Simulation summary

Q: What does r2SCAN give for the NbMo6N4(010) surface in C2/m, #12?
A: The surface energy per unit area is 2.1 J/m^2.

Task: estimate the r2SCAN+U result for the NiMnO3(111) surface in Pnma, #62 (remark: perhaps lowered by a distortion).
Answer: surface energy per unit area 1.4 J/m^2

Task: estimate the r2SCAN result for Zr2ZnIn3 in Cmmm, #65.
Answer: magnetic moment per atom 0.0 μB/atom

Q: What does r2SCAN+U give for Ba3BiFeTi3O12 in R3m, #160?
A: The maximum magnetic moment on an individual atom is 3.90 Bohr magnetons, the volume magnetization μ_0M is 0.00 T and the FM stabilisation energy against the most favourable competing order is -4 meV per magnetic atom.

Task: estimate the r2SCAN result for RuPdAs6 in Pn-3, #201.
Answer: volume per atom 20 Å³/atom

Q: What does HSEsol give for AgAu4I4Cl in I212121?
A: The volume per atom is 37 Å³/atom.

Task: estimate the an optimally tuned hybrid (PBE-based, with a spin-orbit correction) result for RbSi3As3 in Pmn21, #31.
Answer: calculated band gap indirectness (E_dir − E_g) from the optimally tuned hybrid 0.01 eV

Task: estimate the r2SCAN result for rock-salt SiC in Fm-3m.
Answer: E_f 0.5 eV per atom
Experiment gives SiC (3C, F-43m) a formation enthalpy of -62.7 kJ/mol, or -0.325 eV/atom (298 K).

Q: What does r2SCAN give for ThOs2P2 in Pnma, #62?
A: The shear modulus is 128 GPa and the Young's modulus (Y) is 322 GPa.

Task: estimate the r2SCAN result for Ti6Sb2O in P-3m1, #164.
Answer: ρ 6.34 g/cc, energy relative to the most stable decomposition products 36 meV per atom and density of states at the Fermi energy 0.84 per eV per atom

Q: What does r2SCAN+rVV10 give for AgCuAl2Te4 in I-4, #82?
A: The shear modulus is 21 GPa and the Young's modulus (Y) is 57 GPa.

Q: What does r2SCAN give for Ca2CrRe2O12 in Pba2, #32?
A: The bulk elastic modulus is 33 GPa.

Q: What does r2SCAN+D4 give for Li4Ag2Te3 in P-3m1, #164?
A: The bulk elastic modulus is 34 GPa.

Q: What does r2SCAN give for MnFeNi4 in C2/m, #12?
A: The magnetic moment per atom is 1.5 μB/atom.

Task: estimate the r2SCAN result for MnHf2S4 in Fd-3m, #227.
Answer: ρ 6.23 g/cc, energy relative to the most stable decomposition products 54 meV per atom, E_coh per atom 5.49 eV per atom and density of states at the Fermi energy 0.51 per eV per atom

Task: estimate the r2SCAN result for Mg10N in C2/m, #12.
Answer: E_f -0.1 eV per atom

Task: estimate the r2SCAN result for Mg3Cd5SbN in P4mm, #99 (wavelength: 800, thickness: 10).
Answer: lowest principal plasma energy 0.04 eV and intermediate-to-maximum principal plasma frequency ratio 1

Task: estimate the an independent-particle absorption spectrum (r2SCAN, shifted to HSE06's gap) result for CsHgScSe3 in Cmcm, #63 (gap: HSE06, wavelength: 589, thickness: 500).
Answer: calculated absorption onset relative to the band gap 0.10 eV, refractive index at 589 nm 2.83 and optical birefringence at 589 nm 0.501

Task: estimate the r2SCAN result for K2BeSi4 in F-43m, #216.
Answer: bulk elastic modulus 42 GPa

Task: estimate the r2SCAN result for Hf4Ru7As6 in Im-3m, #229.
Answer: magnetic moment per atom 0.0 μB/atom

Q: What does r2SCAN give for beta-Nb2C in P-31m?
A: The ρ is 7.80 g/cc, the energy relative to the most stable decomposition products is 21 meV per atom, the E_coh per atom is 7.40 eV per atom and the density of states at the Fermi energy is 0.37 per eV per atom.
Experiment gives Nb2C (hexagonal, P63/mmc) a cohesive energy of 8.1 eV per atom (atomization energy from thermochemical data at 298 K). Experiment gives Nb2C (phase not stated) a density of 7.83 g/cm³.

Q: What does r2SCAN give for TiP in P63/mmc, #194 (spin-orbit: if heavy)?
A: The minimum over directions of the phonon-limited resistivity ρ at 300 K (r2SCAN, with SOC correction if any) is 24.39 uOhm cm, the resistivity anisotropy ρ_max/ρ_min (r2SCAN, with any spin-orbit correction) is 1.46, the phonon-limited resistivity at 77 K from the Ziman formula (r2SCAN, including any spin-orbit correction) is 2.09 uOhm cm, the temperature coefficient of the phonon-limited resistivity at 300 K (r2SCAN, with any spin-orbit correction) is 0.414 % per K, the electron Drude lifetime τ_D at T = 300 K from r2SCAN, with spin–orbit correction if any is 21.9 fs and the Drude plasma frequency calculated with r2SCAN is 2.86 eV.

Task: estimate the r2SCANh result for La2GaN3 in C2/c, #15.
Answer: calculated VBM–CBM gap 2.7 eV

Task: estimate the HSE06 result for ZnTaWN3 in R3m (remark: without spin-orbit coupling).
Answer: calculated VBM–CBM gap 0.2 eV

Task: estimate the r2SCAN+D4 result for tetradymite (Bi2Te2S) in R-3m, #166.
Answer: volume per atom 32 Å³/atom
When Bi2Te2S (R-3m) is measured, the volume is 32.48 Å³/atom (diffraction).

Q: What does r2SCAN+rVV10 give for LiGa2AsSe2 in I-4m2, #119 (temperature: 300)?
A: The lattice thermal conductivity along the most conductive direction at 300 K (BTE, r2SCAN) is 22.41 W/m·K, the average LTC at 300 K excluding isotope scattering, from r2SCAN Boltzmann transport calculations is 18.53 W/m·K, the 4ph scattering rate Γ_4ph normalised by the total rate for heat-carrying modes at 300 K (BTE with r2SCAN force constants) is 14.2 %, the Λ_50 at 300 K (phonon BTE, r2SCAN) is 130.7 nm, the lattice contribution to the thermal conductivity along a at 300 K (Boltzmann transport, r2SCAN functional) is 22.41 W/m·K and the lattice contribution to the thermal conductivity along b at 300 K (Boltzmann transport, r2SCAN meta-GGA) is 22.41 W/m·K.

Q: What does r2SCAN give for Cu24MgAl7S32 in Cmm2?
A: The bulk elastic modulus is 87 GPa.

Task: estimate the r2SCAN result for Li4Ba3As4 in Immm, #71.
Answer: magnetic moment per atom 0.0 μB/atom

Task: estimate the HSE06 result for Y2Bi12O14(TeO3)4Te2S in Fmm2.
Answer: calculated VBM–CBM gap 1.3 eV

Q: What does phonons alone in r2SCAN, at 300 K give for Pt3B2 in R-3c, #167?
A: The electron MFP at 300 K from r²SCAN is 20.5 nm.

Task: estimate the r2SCAN result for Ba8Pb2Sn3Sb3O24 in Pm-3m.
Answer: bulk elastic modulus 136 GPa

Task: estimate the r2SCAN result for BiO2 in C2/c, #15.
Answer: lattice thermal conductivity along the most conductive direction at 300 K (BTE, r2SCAN) 6.29 W/m·K